We ran HSE12s+SOC on ScPdPtSn [No. 216] and found that its atomic volume is 17 Å³/atom.
When beta-BeO (-1% uniaxial strain along [001]) is calculated with DFT (PBEsol), the atomic volume is 7 Å³/atom. In the lab, unstrained BeO (P42/mnm) shows a volume of 6.97 Å³/atom (diffraction).
We ran PET-OMat-S (machine-learned potential) on TaRh2Al3 [P4/mmm] and found that its atomic volume is 15 Å³/atom.
When ordered Cd0.5Zn0.5Se0.75Te0.25 [No. 8] is calculated with DFT (PBEsol), the atomic volume is 27 Å³/atom.